{"formula": "WTi3Te8", "sg": "Imm2", "xc": "optB88-vdW", "density of states within about 0.4 eV of the Fermi level [states/eV per atom]": 0.631}
{"formula": "silicon carbide", "sg": "P3m1", "xc": "LDA", "energy of formation [eV per atom]": -0.27, "observed": "SiC (phase not stated): formation enthalpy = -65.3 kJ/mol (298 K)"}
{"formula": "CoIrGeSi", "sg": "Pmm2", "xc": "PBE", "density of states within about 0.2 eV of the Fermi level [states/eV per atom]": 0.486, "mean Fermi velocity [10⁵ m/s]": 3.658, "largest spin moment on one atom [μB]": 0.605}
{"formula": "gallium(II) sulfide", "case": "sheet, +1.6% uniaxial strain in its plane, at right angles to a shortest lattice vector, other dimensions held", "xc": "PW91", "calculated smallest direct gap [eV]": 2.286}
{"formula": "Si2CGe", "sg": "P3m1", "case": "-3.6% uniaxial strain along [0001]", "xc": "r²SCAN", "lattice constant a [Å]": 3.476, "lattice constant c [Å]": 5.685, "density [g/cm³]": 3.930, "mean distance to the nearest neighbour [Å]": 2.018, "shortest distance from C to its first shell of neighbours [Å]": 1.881, "longest distance from C to its first shell of neighbours [Å]": 2.067}
{"formula": "Pb2TiHfO6", "sg": "P4/mmm", "xc": "PBEsol", "mean distance to the nearest neighbour [Å]": 2.137, "lattice constant a [Å]": 4.035, "lattice constant c [Å]": 7.985, "mean distance from the Hf site to its 6 nearest neighbours [Å]": 2.038}
{"formula": "metallic rhodium", "xc": "PBEsol", "density of states within about 0.2 eV of the Fermi level [states/eV per atom]": 1.259, "mean Fermi velocity [10⁵ m/s]": 6.246, "shear modulus (Hill average) [GPa]": 175.7, "Young's modulus (Hill average) [GPa]": 440.2, "elastic constant C11 [GPa]": 472.1, "elastic constant C12 [GPa]": 208.6, "observed": "shear modulus = 150 GPa (fcc, 293 K), Young's modulus = 379 GPa (fcc, 293 K), C11 = 412.6 GPa (single crystal, 300 K), C12 = 194 GPa (fcc, 300 K)"}
{"formula": "SnSi2C3", "sg": "Imm2", "xc": "PBEsol", "remark": "doubtful", "static permittivity": 11.8}
{"formula": "BaSr2TiCrO8", "sg": "R3m", "xc": "PET-OMAD-S (machine-learned potential)", "lowest optical phonon at the zone centre (negative if imaginary) [cm⁻¹]": -106.8}
{"formula": "InGaO3", "sg": "R32", "case": "-2.4% biaxial strain in the (0001) plane", "xc": "PBE", "mean electron mass [electron masses]": 0.18}
{"formula": "In2CuSn", "sg": "C2/m", "xc": "PBEsol", "energy of formation [eV per atom]": 0.09}
{"formula": "LaPb3", "sg": "Pm-3m", "case": "on the lattice of LaSn3", "xc": "PBE", "remark": "doubtful: the k-mesh, or the interpolation on it, may be too coarse", "density of states within about 0.2 eV of the Fermi level [states/eV per atom]": 0.654, "mean Fermi velocity [10⁵ m/s]": 5.359}
{"formula": "Ga3Se2S", "sg": "Cm", "xc": "PBE+D3(BJ)", "energy of formation [eV per atom]": -0.61}
{"formula": "Bi3GaBr3", "sg": "Pm-3m", "xc": "PET-OMat-S (machine-learned potential)", "bulk modulus [GPa]": 36}
{"formula": "YScTa2O8", "sg": "P2", "case": "+0.8% uniaxial strain along [010]", "xc": "PBEsol", "remark": "doubtful", "hole mass (harmonic mean over directions) [m_e]": 2.734}
{"formula": "α-lithium metaaluminate", "case": "+2.4% biaxial strain in the (0001) plane", "xc": "PBEsol", "energy relative to the unstrained cell [meV/atom]": 12.97, "mean in-plane stress, positive in tension [GPa]": 10.75}
{"formula": "InGaAlSb3", "sg": "P3m1", "case": "+0.5% biaxial strain in the (0001) plane", "xc": "PET-OMat-S (machine-learned potential)", "lowest optical phonon at the zone centre (negative if imaginary) [cm⁻¹]": 33.41}
{"formula": "Hf2MoN3", "sg": "P-3m1", "xc": "r²SCAN", "volume [Å³ per atom]": 11.1}
{"formula": "SnO", "sg": "Pmn21", "case": "-0.5% biaxial strain in the (010) plane", "xc": "PBE+D3(BJ)", "longest distance from O to its first shell of neighbours [Å]": 2.168, "strain normal to the (010) plane [%]": 0.220}
{"formula": "NaCl-type potassium iodide", "case": "-1% uniaxial strain along [110]", "xc": "PBEsol", "energy relative to the unstrained cell [meV/atom]": 0.160, "uniaxial stress, positive in tension [GPa]": -0.115}
{"formula": "MoPAs", "sg": "Cm", "case": "+2.4% uniaxial strain along [100], other dimensions held", "xc": "PBE", "density of states within about 0.2 eV of the Fermi level [states/eV per atom]": 0.345, "energy relative to the unstrained cell [meV/atom]": 8.859, "uniaxial stress, positive in tension [GPa]": 6.975}
{"formula": "SnGe2O6", "sg": "C2/c", "case": "-0.5% biaxial strain in the (001) plane", "xc": "rigid-ion Morse (force field)", "energy relative to the unstrained cell [meV/atom]": 0.430, "mean in-plane stress, positive in tension [GPa]": -0.997}
{"formula": "K2As2SnS6", "sg": "P-3", "xc": "LDA", "remark": "doubtful: it includes the strain energy of another functional's geometry", "energy of formation [eV per atom]": -0.71}
{"formula": "fcc chromium dihydride", "xc": "PBE", "remark": "not the ground state", "volume [Å³ per atom]": 5.8}